First-principles data

DFT (r2SCAN) predicts that MgAl2Se4 in Ima2 (Ima2 order) has a relative energy E$_{rel}$ (reference: P$\bar{4}$2m ordering) of 31.04 meV per atom.
DFT (PBEsol) gives tetragonal Ni-Ga compound Ni$_{3}$Ga in I4/mmm a Debye temperature from elastic constants of 418.7 K.
mBJ gives wurtzite cadmium selenide in P6$_{3}$mc a harmonic mean of the directional hole effective masses of 0.424 m0. When it is measured, the hole mass is 0.6 m_e.
DFT (r2SCAN) predicts that tetragonal Mn-Ag compound MnAg$_{3}$ in I4/mmm (remark: not the ground state) has an E$_{f}$ of 0.04 eV atom⁻¹.
AM05 predicts that hexagonal iron gallium germanide FeGa$_{6}$Ge$_{2}$ in P$\bar{6}$2m has a V/N of 16.4 Å³/atom.
PET-OMat-S (machine-learned potential) gives NdNi4Cu in Cmmm, orthorhombic (under biaxial strain of -0.75% in the (001) plane) a V/N of 14.1 Å³/atom.
r²SCAN+rVV10 gives NbMnNi2 in I4/mmm a DOS near E$_{F}$ (about ±0.2 eV) of 0.634 states/eV per atom, a mean Fermi velocity ⟨v$_{F}$⟩ of 3.955 10⁵ m/s, a spin polarisation of the electronic states near the Fermi level of -51.53 % and a maximum site-projected spin moment of 2.987 μB.
DFT-LDA gives monoclinic copper iridium chloride CuIrCl$_{6}$ in C2/m a DOS near E$_{F}$ (about ±0.2 eV) of 1.065 states/eV per atom.
SG4 predicts that C10H10O4Te2 in P-1 (remark: doubtful) has a CBM effective mass of 1.87 m0.
DFT (r2SCAN) predicts that β-quartz-type aluminum phosphate (+1% biaxial strain parallel to (0001)) has an a-axis length of 5.166 Å, a cell parameter along the c axis of 11.12 Å, a density ρ of 2.365 g/cm3, an average nearest-neighbor distance of 1.556 Å, a minimum distance from Al to its nearest neighbors of 1.733 Å and a longest Al–neighbour distance in the first coordination sphere of 1.733 Å. As measured, unstrained AlPO4 (high-quartz, P6422) has a = 5.029, c = 11.05 Å (high-temperature form). As measured, unstrained AlPO4 (phase not stated) has a density of 2.56 g/cm³ (specific gravity).
DFT (PBEsol) predicts that V2NbGe2 in P4/mbm has a V/N of 14.6 Å³/atom.
PET-OMat-S (machine-learned potential) gives HgZn4S3Se2 in Imm2 (+1.2% biaxial strain in the (100) plane) an E(ε) − E(0) of 2.311 meV per atom and an average of the two in-plane principal stresses (tension taken as positive) of 1.330 GPa.
DFT (PBEsol) gives FePd4Ni4 in C2/m a lowest ω$_{opt}$(Γ) (< 0 if imaginary) of 97.08 cm⁻¹.
hybrid DFT (HSE06) gives trigonal cesium hexachlorocerate(IV) in P$\bar{3}$m1 an a-axis length of 7.599 Å, a cell parameter along the c axis of 6.183 Å, a density ρ of 3.323 g/cm3 and an average nearest-neighbor distance of 2.872 Å. As measured, it has a = 7.476, c = 6.039 Å (diffraction).
GFN1-xTB (tight binding) gives tetragonal Ti-Nb compound TiNb$_{9}$ in P4/mmm a V/N of 18.6 Å³/atom.
DFT (PBEsol) predicts that trigonal palladium metaarsenate in P$\bar{3}$1m has a V/N of 10.6 Å³/atom.